{"formula": "ZrHf2S2Se4", "case": "free-standing 2D crystal, ΔL/L0 = +2.25% along the in-plane direction orthogonal to a shortest lattice vector, other dimensions clamped", "xc": "r2SCAN+rVV10", "remark": "doubtful", "ionisation energy [eV]": 6.16}
{"formula": "Ga5P2As3", "sg": "I-4m2", "case": "-1.6% biaxial strain in the (001) plane", "xc": "MACE-MPA-0 (machine-learned potential)", "V/N [Å³ per atom]": 22.1}
{"formula": "ordered Sc0.5Al0.5N", "sg": "R-3m", "xc": "PBE", "calculated Eg^dir [eV]": 2.561}
{"formula": "hafnium titanium nitride (HfTi2N3)", "sg": "C2/m", "case": "under biaxial strain of +1.5% in the (001) plane", "xc": "PET-OMat-S (machine-learned potential)", "strain energy [meV/atom]": 6.697, "mean in-plane stress σ∥ (positive = tensile) [GPa]": 6.791}
{"formula": "gallium aluminum arsenide (Ga2AlAs3)", "sg": "Imm2", "xc": "r2SCAN", "calculated energy gap [eV]": 1.47}
{"formula": "LiPCrO4", "sg": "Pnma", "xc": "r2SCAN", "total magnetic moment per atom [μ_B/atom]": 0.00}
{"formula": "tantalum vanadium carbide (TaV3C4)", "sg": "Pm-3m", "xc": "PBEsol", "E_f [eV per atom]": -0.52}
{"formula": "SnSi5C6", "sg": "P3m1", "xc": "PBE", "electron effective mass m* [m0]": 0.42}
{"formula": "hafnium cobalt iridium silicide (HfCoIrSi2)", "sg": "Cmme", "xc": "PBEsol", "DOS near EF (about ±0.2 eV) [states/eV per atom]": 0.451, "spin polarization near EF [%]": 7.60, "maximum local spin moment [Bohr magnetons]": 0.197}
{"formula": "Al2O3", "sg": "R-3", "experiment": "Al2O3 (phase not stated): electronic permittivity 3.1, refractive index 1.768 (wavelength and polarisation not clearly stated); Al2O3 (sapphire, R-3c): size of the birefringence 0.008 (single crystal, at 1053 nm)", "xc": "PBEsol", "wavenumber of the lowest-lying optical phonon at the Brillouin zone centre (negative if imaginary) [cm^-1]": 277.3, "mean high-frequency relative permittivity": 3.161, "long-wavelength refractive index n∞ averaged over polarisation directions": 1.778, "extraordinary minus ordinary refractive index": -0.042}
{"formula": "strontium iridium vanadium oxide (Sr2IrVO6)", "sg": "I4/m", "xc": "PBE", "V/N [Å³ per atom]": 12.1}
{"formula": "calcium titanium oxide (CaTiO3)", "sg": "P4mm", "experiment": "CaTiO3 (perovskite, Pnma): static permittivity 165 (ceramic, 298 K, 0 to 10 MHz)", "xc": "PBEsol", "remark": "doubtful", "total (electronic + ionic) dielectric constant": 48.4}
{"formula": "InAgSTe", "sg": "P1", "case": "P1 ordered phase, 58% dissimilar pairs", "xc": "MACE-MPA-0+D3(BJ) (machine-learned potential)", "Voigt–Reuss–Hill shear modulus [GPa]": 10.45, "Hill-averaged Young's modulus [GPa]": 29.05, "ω_max(Γ) of the simulation cell [cm^-1]": 293.0, "energy relative to the ordered I212121 structure [meV/atom]": 1.714, "Poisson's ratio (Hill)": 0.391, "longitudinal wave speed cL in a polycrystal [km/s]": 3.241}
{"formula": "Zr3HfSi4O4", "sg": "I4mm", "xc": "PBE", "DOS near EF (about ±0.4 eV) [states/eV per atom]": 0.125}
{"formula": "strontium titanium oxide (SrTiO3)", "sg": "R3m", "experiment": "SrTiO3 (Pm-3m): shear modulus 116.8 GPa, Young's modulus 285 GPa; SrTiO3 (perovskite, cubic, Pm-3m): Poisson's ratio 0.226 (298 K, Hill average of single-crystal constants, ultrasonic pulse)", "xc": "rigid-ion Morse (force field)", "remark": "doubtful: the cell is unstable against strain in DFT", "Voigt–Reuss–Hill shear modulus [GPa]": 96.54, "Hill-averaged Young's modulus [GPa]": 243.3, "C11 [GPa]": 255.2, "C12 [GPa]": 125.9, "C44 [GPa]": 126.4, "Poisson's ratio (Hill)": 0.260}
{"formula": "bismuth selenide (Bi3Se4)", "sg": "R-3m", "case": "under uniaxial strain of +0.8% in the [1-100] direction", "experiment": "unstrained Bi3Se4 (R-3m): volume 29.67 Å³/atom (diffraction)", "xc": "GFN1-xTB (tight binding)", "V/N [Å³ per atom]": 26.0}